crystal	symmetry	case	measured	method	result
InGaSe3	-	Pb substituting for In in a sheet, 14.3% Pb	-	rev-vdW-DF2	average DOS within approximately ±0.4 eV of the Fermi level 0.117 states/eV per atom
Ba2PCl	R-3m	-	volume = 35.15 Å³/atom (diffraction)	DFT (LDA)	V/N 32.8 Å^3/atom